Computed values

We ran GGA-PBE on cubic zinc oxide (space group F-43m) and found that its E_form is -1.41 eV/atom. In experiments on ZnO (zincite, P63mc), the formation enthalpy is -348.28 kJ/mol (298 K).
When BaPbTi2O6 (space group Pmm2) is calculated with GGA-PBEsol, the E_form is -2.81 eV/atom.
We ran r²SCAN on Ni2AuIn3 (space group Cmmm) and found that its E_form is -0.23 eV/atom.
When orthorhombic Zn3S2Se (space group C222) is calculated with PBE+D3(BJ), the E_form is -0.65 eV/atom.
We ran GGA-PBE on tetragonal PbCdTe2 (space group I4/mcm) and found that its E_form is -0.29 eV/atom.
We ran PET-OMat-S (machine-learned potential) on ZrSiH3 (space group Cmcm) and found that its E_form is -0.23 eV/atom.
We ran MACE-MPA-0 (machine-learned potential) on orthorhombic ordered Sn0.4Ge0.3Si0.3 (space group Imm2) and found that its E_form is 0.11 eV/atom.
When hexagonal ordered FeSn0.5Si0.5 (space group P-6m2) is calculated with GGA-PBEsol, the E_form is -0.13 eV/atom.
We ran GGA-PBEsol on orthorhombic ordered Ta1.5Nb0.5Se8I (space group F222) and found that its E_form is -0.58 eV/atom.
When MoSnTe4 (space group P2/m) is calculated with rev-vdW-DF2, the E_form is -0.08 eV/atom.
When trigonal AlB5N3P3 (space group P3m1) is calculated with DFT-LDA, the E_form is -0.48 eV/atom.
We ran GGA-PBE on NiPdCu2In2 (space group P-6m2) and found that its E_form is -0.10 eV/atom.
When monoclinic PtPdGeSi (space group Pm) is calculated with GGA-PBEsol, the E_form is -0.60 eV/atom.
We ran GGA-PBEsol on monoclinic IrPdSi2 (space group P21/m) and found that its E_form is -0.72 eV/atom.
We ran GGA-PBE on inverse spinel cadmium stannate (space group Imma) and found that its E_form is -1.31 eV/atom.
When monoclinic TlGaSTe (space group Pm) is calculated with r²SCAN (remark: doubtful: it includes the strain energy of another functional's geometry), the E_form is -0.31 eV/atom.
We ran DFT-LDA on trigonal Hf2VNb3N6 (space group P3m1) and found that its E_form is -1.67 eV/atom.
When NaLiTa2O6 (space group R3) is calculated with r²SCAN (remark: doubtful: it includes the strain energy of another functional's geometry), the E_form is -2.93 eV/atom.
We ran r²SCAN+D3(BJ) on cubic HfO2 (space group Fm-3m) and found that its E_form is -3.76 eV/atom. Experiment gives HfO2 (phase not stated) a formation enthalpy of -1113 kJ/mol (298 K).
We ran PBE+U on Mg2BiVO6 (space group Cmcm) and found that its E_form is -2.54 eV/atom.
When K2PdF4 (space group P4/mmm) is calculated with TPSS (remark: doubtful: it includes the strain energy of another functional's geometry), the E_form is -2.15 eV/atom.
We ran SevenNet-0 (machine-learned potential) on rhombohedral ordered Cd0.4Zn0.6O (space group R3m) and found that its E_form is -1.25 eV/atom.
We ran PET-MAD-S 1.6 (machine-learned potential) on tetragonal Na2Mg2CS (space group P4mm) and found that its E_form is -0.38 eV/atom.
When CuInS2 (space group P63/mmc) is calculated with SevenNet-0 (machine-learned potential), the E_form is -0.37 eV/atom. In the lab, CuInS2 (I-42d) shows a formation enthalpy of -221.7 kJ/mol.
We ran TPSS on rhombohedral ordered Sc0.8In0.2N (space group R-3m) (remark: doubtful: it includes the strain energy of another functional's geometry) and found that its E_form is -1.56 eV/atom.
When hexagonal MoTaS4 (space group P-6m2) is calculated with PBE+D3(BJ), the E_form is -1.07 eV/atom.
When tetragonal Ba2AlSbO6 (space group P4/mmm) is calculated with GGA-PBE, the E_form is -2.37 eV/atom.
We ran DFT-LDA on trigonal ordered AlAs0.5P0.5 (space group P3m1) and found that its E_form is -0.55 eV/atom.
We ran PET-OMat-S (machine-learned potential) on ScTiInC (space group P-6m2) and found that its E_form is -0.63 eV/atom.
We ran DFT-LDA on orthorhombic RuVO4 (space group Cmmm) and found that its E_form is -2.11 eV/atom.
We ran r²SCAN on rhombohedral MoSn2S6 (space group R-3) (remark: doubtful: it includes the strain energy of another functional's geometry) and found that its E_form is -0.51 eV/atom.
We ran SevenNet-l3i5+D3(BJ) (machine-learned potential) on hexagonal AlB5As6 (space group P-6m2) and found that its E_form is 0.61 eV/atom.